Task: estimate the HSE06 result for Cd2SnSiAs4 (space group I-4).
Answer: volume 26.1 Å³ per atom

Task: estimate the r2SCAN+U result for Rh2NiO4 (space group #74).
Answer: magnetic moment 0.00 μB per atom

Task: estimate the r2SCAN result for Os3Y2Si (space group #194) (remark: the magnetic order is undecided).
Answer: magnetic moment 0.27 μB per atom

Q: What does Boltzmann equation in r2SCAN+rVV10, with Zn's mass set to 9 give for BeZnTe2 (space group #115) (temperature: 300, mass of: Zn, mass: 9.0)?
A: The share of the lattice thermal conductivity that is tunnelling between modes at 300 K by the Boltzmann equation in r2SCAN, with one element's mass changed is 0.15 %, the share of the heat-carrying phonons' scattering that is by four-phonon collisions at 300 K by the Boltzmann equation in r2SCAN, with one element's mass changed is 10.7 %, the free path beyond which half of the heat is carried at 300 K by the Boltzmann equation in r2SCAN, with one element's mass changed is 123.0 nm, the lattice thermal conductivity along a at 300 K by the Boltzmann equation in r2SCAN, with one element's mass changed is 38.33 W/(m K), the lattice thermal conductivity along b at 300 K by the Boltzmann equation in r2SCAN, with one element's mass changed is 38.33 W/(m K) and the lattice thermal conductivity along c at 300 K by the Boltzmann equation in r2SCAN, with one element's mass changed is 34.06 W/(m K).

Task: estimate the the Bethe-Salpeter equation (on r2SCAN's bands) result for YSbCl6 (space group #148).
Answer: binding energy of the lowest singlet exciton by the Bethe-Salpeter equation 0.609 eV, height of the first bright exciton above the lowest singlet 0.000 meV, separation of the lowest singlet from the first that isn't dark 0.000 meV, total oscillator strength of the first bright exciton 4.39 per nm³, best-polarised oscillator strength of the first bright exciton 6.6 per nm³ and height of the lowest singlet exciton above the lowest triplet 690.8 meV

Task: estimate the r2SCAN result for the RhGa2ScO6(10-11) surface (space group #164).
Answer: ionization energy 5.45 eV

Q: What does r2SCAN+rVV10 give for WTiO4 (space group #65)?
A: The bulk modulus is 267 GPa.

Measurements on SiC (24-layer polytype, R3m) find a volume of 10.37 Å³/atom (diffraction).
Task: estimate the HSE06 result for SiC (space group P3m1).
Answer: volume 10.4 Å³ per atom